Computed values

- Al2O3 in non-crystalline form, reaction Al-O + H2 → Al-H + H-O of one molecule with one Al-O bond, one 1.83 Å bond screened for low saddle-point and product energies, nearest neighbours 5 O for the attacked Al and 3 Al for the leaving O, whose remaining bonds lie 118° and 148° from this one: r2SCAN+rVV10 (remark: barely checked against measurements; a learned potential made the glass; other bonds change too; probably about 0.2 eV too low, to judge by coupled cluster on molecules; the search is unsure in glasses with a metal) ΔE‡ relative to the molecule's lowest minimum beside the bond 0.29 eV
- free-standing TiO2(110) thin film (rutile, P42/mnm, 4 cation layers), uncapped, biaxial strain: -2%: one-shot HSE06 on r2SCAN+rVV10 orbitals and geometries (remark: not checked against measurements; these methods wrongly put other TiO2 phases below rutile) energy relative to the bulk rutile (P42/mnm) phase without strain 150.5 meV per cation, energy of the equally strained crystal that it was cut from relative to the bulk rutile (P42/mnm) phase without strain 42.2 meV per cation
- H2S on AlN(10-10) with every top Al capped by one NH2 and every top N capped by one H, coverage 1.08 per nm², reacted: split into SH (unbound) and H (on N), 1 S-H bond opened: ωB97M-V//r2SCAN+rVV10 (remark: not checked against measurements; other products may be lower) reaction energy for chemisorption from the gas, with reaction at the surface (negative = exothermic) -0.52 eV
- single H atom inserted into amorphous Ru50Ta50, averaged over cells, 50% occupancy of the most stable site in equilibrium with ideal H2 gas: RPBE on rescaled r2SCAN geometries (remark: the same calculation in r2SCAN missed its lab check on diffusion barriers; a learned potential made the glass) common logarithm of the gas pressure p (bar) at 25 °C 3.0, common logarithm of the gas pressure p (bar) at 100 °C 3.8, common logarithm of the gas pressure p (bar) at 400 °C 5.3
- germanium-I, nitrogen–vacancy defect pair (N_Ge–v_Ge), N↑ − N↓ equivalent to 0 μB at q = -1 and 1 μB at q = -2: DD-r2SCAN (remark: the spin is unsure; depends on the cell's size; such values missed their lab check) PL FWHM (0 K, electron capture, initial charge -1) 0.07 eV, full width at half maximum of the emission band at 0 K for hole capture at charge -2 0.04 eV
- the gas-phase dissociation CoCl2Br → CoClBr + Cl: r2SCAN-D4//ωB97X-D3(BJ) (remark: not checked against measurements) energy required to break the bond at T = 0 K 2.57 eV
- gaseous IrCl(CO), name: carbonylchloroiridium: ωB97X-D3(BJ) net Hirshfeld charge on the Ir atom 0.33 e, net Hirshfeld charge on the Cl atom -0.31 e, Hirshfeld fragment charge of CO -0.02 e, Hirshfeld spin population on the Ir atom 1.97, Hirshfeld spin population on the Cl atom 0.02, Hirshfeld spin population on the carbonyl ligand 0.01
- gas-phase EI fragmentation pathway TeHF + e⁻ → TeF + H⁺ + 2e⁻: CCSD(T)//ωB97X-D3(BJ) (remark: not checked against measurements) thermodynamic threshold energy at 0 K 16.23 eV
- gas-phase ion-pair formation e⁻ + IrCp(N2) → IrCp⁻ + N2⁺ + e⁻: PBE0-D3(BJ)//ωB97X-D3(BJ) (remark: not checked against measurements) thermodynamic threshold energy at 0 K 16.31 eV
- reaction TiBr4(g) + 13/3 Al(CH3)3(g) + 13/2 H2(g) → Al3Ti(s) + 4/3 AlBr3(g) + 13 CH4(g): optB88-vdW//rev-vdW-DF2 (remark: this method missed its lab check, putting depositions too far uphill) ΔE_elec of reaction -8.70 eV, free energy change of the reaction at 200 °C, 1 bar of each gas -7.82 eV, free energy change of the reaction at 300 °C, 1 bar of each gas -7.86 eV, free energy change of the reaction at 400 °C, 1 bar of each gas -7.86 eV
- amorphous multicomponent oxide with In, Ga and Zn cations in a mole ratio of 10:1:1, In atom (bonded to 5 O at 2.07 to 2.31 Å), defect-free, melt-quenched sample 4: r2SCAN with semicore states (remark: such values missed their lab check, which had only other elements; a learned potential made the glass) ¹¹⁵In nuclear quadrupole coupling constant (C_Q) -175 MHz
- a single Nb adatom on one layer of pseudomorphic Nb on Ta(110): r2SCAN+rVV10 (remark: functionals disagree on its spin; the added element's arrangement is assumed) shortest distance to an Nb atom at the transition state of the lowest-barrier hop 2.47 Å, vertical distance above the clean surface's outermost atom at the saddle of the minimum-barrier hop 1.87 Å, net atomic charge from Bader analysis at the saddle of the easiest hop -0.06 e, absolute value of the Hirshfeld-projected spin moment on the adatom, easiest-hop TS 1.30 μB
- gas-phase reaction Pb(NEtMe)4 → Pb(NEtMe)3 + NEtMe: a collision-limit estimate on PBE0-D3(BJ) (remark: not checked against measurements) upper limit of log10 k∞ (k∞ in s⁻¹) at 200 °C 12.0
- ZrO2 (P42/nmc), Mn on Zr's site: DFT-HSE06 (remark: this method missed its lab check on levels) E_ZPL (electron capture, initial charge -1) 3.07 eV, relaxation energy for electron capture in charge state -1 1.90 eV, mean phonon energy of the q → q − 1 electron-capture transition with q = -1 60 meV, lower bound on the Huang–Rhys factor S for electron capture in charge state -1 31.5, configuration-coordinate crossing-point barrier for electron capture by the -1 charge state 0.18 eV, peak emission energy Eem for electron capture at charge -1 (if radiative) 1.17 eV
- In-Zn-O in the amorphous phase (In:Zn at. ratio 1:2), Zn atom (bonded to 4 O; 3.69 Å from the defect) at interstitial H (charge -1; as H on metal; nearest metals Zn at 1.7 Å, Zn at 1.8 Å, In at 2.1 Å, Zn at 3.1 Å and Zn at 3.7 Å): LAK on r2SCAN geometries (remark: such values missed their lab check; a learned potential made the glass; usually not the lowest form at this charge) ⁶⁷Zn C_Q 42.6 MHz
- amorphous multicomponent oxide with In, Ga and Zn cations in a mole ratio of 2:1:3, In atom (neighbours O at 2.14, 2.19, 2.21 and 2.27 Å; H at 1.84 Å; nearest metal Ga at 3.13 Å; 1.84 Å from the defect) at an O vacancy holding one H (charge +1; as H on metal; the missing O was bonded to 2 In, 1 Ga and 1 Zn; nearest metals In at 2.1 Å, In at 2.3 Å, Ga at 2.3 Å, Zn at 3.0 Å and Zn at 3.4 Å): LAK on r2SCAN geometries (remark: such values missed their lab check, which had only other elements; a learned potential made the glass) ¹¹⁵In nuclear quadrupole coupling constant (C_Q) 255 MHz, electric field gradient asymmetry parameter 0.44
- clean (110) surface of molybdenum, Ru atom (in O2Ru; bonded to 2 O, and to 4 Mo of the surface) of reacted RuO4 (split into ORu (on Mo) and 3 × O (on Mo)), coverage 0.89 × 10¹⁴ cm⁻²: PBEsol ΔSCF on r2SCAN+rVV10 geometries (remark: not checked against measurements; other products may be lower; less sure for a transition metal in a compound) Ru 3d5/2 CLS relative to Ru coordinated to 4 O in an isolated RuO4 molecule, with the pre-adsorption surface work function added -10.85 eV
- amorphous multicomponent oxide with In, Ga and Zn cations in a mole ratio of 1:3:2, Zn atom (bonded to 4 O; 3.52 Å from the defect) at an O vacancy holding two H (charge 0; as two H on metals; the missing O was bonded to 2 In and 1 Ga; nearest metals In at 1.8 Å, Ga at 1.8 Å, In at 2.3 Å, Ga at 3.1 Å and Ga at 3.2 Å): DFT-r2SCAN (remark: such values missed their lab check; a learned potential made the glass) ⁶⁷Zn C_Q 15.7 MHz, electric field gradient asymmetry parameter 0.84
- the gas-phase dissociative electron attachment e⁻ + AsF2 → AsF⁻ + F: B2GP-PLYP-D3(BJ)//ωB97X-D3(BJ) (remark: not checked against measurements) thermodynamic threshold energy at 0 K 3.59 eV
- F/Si(100)-(2×1) (1 ML, one F per dimer atom), surface Si atom (bonded to F and 2 Si, and to Cl of the adsorbate; 1.5 Å below the adsorbate-free surface's top heavy atom; one of 2 alike) beside reacted Cl2 (split into 2 × Cl (on Si)), coverage 0.85 × 10¹⁴ cm⁻²: HSE06 ΔSCF on r2SCAN+rVV10 geometries (remark: other products may be lower) Si 2p3/2 XPS peak position on a binding-energy scale zeroed at the adsorbate-free surface's vacuum level and calibrated with one measured line 107.70 eV, Si 2p3/2 BE shift from the substrate signal 1.98 eV
- monoclinic HfO2 (P21/c), Nb on Hf's site next to interstitial N, charge +4, C1 symmetry, local vibrational mode: the highest of 2: DFT-r2SCAN (remark: its lab check passed, but had no case like this) harmonic wavenumber 1009 cm^-1, harmonic vibrational frequency with the defect's ¹⁴N replaced by ¹⁵N 985 cm^-1
- CsCl-type ScPd, single-crystalline, specularity parameter p = 0, average over crystal orientations: RPBE + a Boltzmann size-effect model (remark: not checked against measurements; its bulk resistivity comes from a calculation that missed its lab check; the phonons aren't converged) electrical resistivity at T = 295 K for a square cross-section interconnect line with 5 nm width 27.1 μΩ·cm, electrical resistivity at T = 295 K for a square cross-section interconnect line with 10 nm width 18.4 μΩ·cm, electrical resistivity at T = 295 K for a square cross-section interconnect line with 20 nm width 14.2 μΩ·cm, electrical resistivity at T = 295 K for a square cross-section interconnect line with 50 nm width 11.8 μΩ·cm
- wurtzite GaN (P63mc), B on Ga's site next to F on N's site, charge 0, atom: B with 1 F at 1.44 Å and 3 N at 1.61 Å, part of the defect: HSE06 ΔSCF on r2SCAN geometries (remark: such values missed their lab check, which had only other elements) B 1s binding energy minus that of boron substituting for gallium in charge state 0 0.33 eV
- Rh(110) with one Rh atom 5.2 Å below the surface replaced by Hf: rev-vdW-DF2 Δz of Hf from the topmost clean-surface atoms (positive outward) -5.24 Å, Hf offset from the lattice site 0.02 Å, minimum Hf–Rh interatomic distance 2.68 Å, Bader effective charge of Hf 1.57 e, maximal displacement magnitude among host atoms 0.10 Å
- amorphous InGaZnO4 of low density (5.24 g/cm³), Zn atom (bonded to 4 O at 1.89 to 2.17 Å), defect-free, quenched sample 3: r2SCAN with semicore states (remark: such values missed their lab check; a learned potential made the glass) ⁶⁷Zn C_Q 31.0 MHz
- tellurium-doped Si3Ge (P-4m2) with [Te_Ge] = 1.5×10²¹ cm⁻³ (12.5% of that sublattice), chemically ordered alloy, periodic neutral impurities, r2SCAN lattice of the undoped host, spin-orbit coupling neglected: HSE06 on r2SCAN geometries (remark: this method missed its lab check; the sampled k-points may miss some valleys) conduction-electron optical mass m_opt 0.452 m₀, bare free-carrier plasmon energy 3.03 eV
- nickel monoaluminide(320) surface (Pm-3m, cubic), vicinal of (110), no reconstruction, 2nd-lowest-energy step termination at mid-range μ in PBEsol, lowest CN = 8 (Ni), Al step excess of −0.5 atoms per period over bulk and terrace contributions: DFT-PBEsol (remark: not checked against measurements) electron work function 4.69 eV; vs experimental value: NiAl (CsCl structure (B2), Pm-3m): work function 4.81 eV ((110) face, photoemission low-energy cutoff)
- dissociative electron attachment to gas-phase ZnCl(NC4H8) producing ZnCl⁻ and NC4H8, ligand: pyrrolidino: PBE0-D3(BJ)//ωB97X-D3(BJ) (remark: not checked against measurements) thermodynamic threshold energy at 0 K 0.58 eV
- bare, unpassivated (110) RuAl, O atom (bonded to 2 Al and 2 Ru of the surface; one of 2 alike) of reacted O2 (split into 2 × O (on Al and Ru)), coverage 1.00 × 10¹⁴ cm⁻²: PBEsol ΔSCF on r2SCAN+rVV10 geometries (remark: not checked against measurements; other products may be lower) O 1s CLS relative to O coordinated to 2 H in an isolated H2O molecule, with the pre-adsorption surface work function added -5.15 eV
- amorphous SiO2 surface bearing 4.1 OH groups per nm², MoCl5 adsorbed on a full inhibitor layer of butylphosphonic acid (bound by BuPO3H2 + OH* → PC4H10O3* + H2O; 3.4 per nm²), less one molecule per cell,, 1.45 nm² surface unit cell: r2SCAN+rVV10 (remark: not checked against measurements; one patch of a glass that a learned potential made; the slab has a lower form) molecular E_ads, negative for exothermic adsorption -1.66 eV
- bilayer of MoSSe (S-Mo-Se from the bottom) on WSe2 midway between AbA BaB and AbA CbC stacking, stacking listed bottom to top, anions in uppercase, layers strained to a common in-plane lattice constant: rev-vdW-DF2 in Quantum ESPRESSO on VASP's geometries (remark: not checked against measurements; sensitive to the choice of valence shells) stacking energy relative to AbA BaB 21.04 meV per unit cell
- In-Ga-O in the amorphous phase (In:Ga at. ratio 3:1), O atom (bonded to 3 In; to 4 In without the defect; 2.40 Å from the defect) at an O vacancy (charge +2; the missing O was bonded to 3 In and 1 Ga; nearest metals In at 2.4 Å, In at 2.4 Å, In at 2.7 Å, Ga at 3.0 Å and Ga at 3.5 Å): DFT-r2SCAN (remark: not checked against measurements; a learned potential made the glass; includes a lasting rearrangement of the glass; without the cell's charged background, about 0.2 eV higher per unit of positive charge; with the core hole its sign may differ) initial-state O 1s binding energy relative to the average for oxygen in the defect-free film 0.02 eV, initial-state O 1s core-level binding energy shift relative to the same atom in the defect-free structure -0.07 eV